Computed values

Crystal  Space group  System  measured  Functional  Theoretical smallest direct gap [eV]
MgZnSe₂  P3m1, no. 156  uniaxially strained by +1.5% along [112̄0]  -  RPBE+D3  1.661
Ga₃PSb₂  Imm2, no. 44  -3.6% (010) biaxial strain, out-of-plane dimension fixed  -  GGA-PBEsol  0.347
mercury(II) chloride  I4̄2d, no. 122  -  HgCl2 (Pnma): band gap 4.4 eV  r²SCAN  2.505
Hg₂SnSe₄  I4̄, no. 82  -  -  mBJ  0.904
Y₂InN₃  P3̄m1, no. 164  uniaxially strained by +1% along [0001]  -  HSE06@PBE  1.899
h-BN  P63/mmc  -  BN (hexagonal layered, P63/mmc): smallest direct gap 6.36 eV (film, 300 K, photocurrent excitation spectroscopy)  GGA-PBEsol  3.464
Al5InSb6  P31m  +1% biaxial strain in the (0001) plane  -  LDA  0.698
rhombohedral BTO  -  uniaxially strained by -1% along [0001]  unstrained BaTiO3 (P4mm): smallest direct gap 3.05 eV (298 K, optical absorption)  GGA-PBEsol  2.951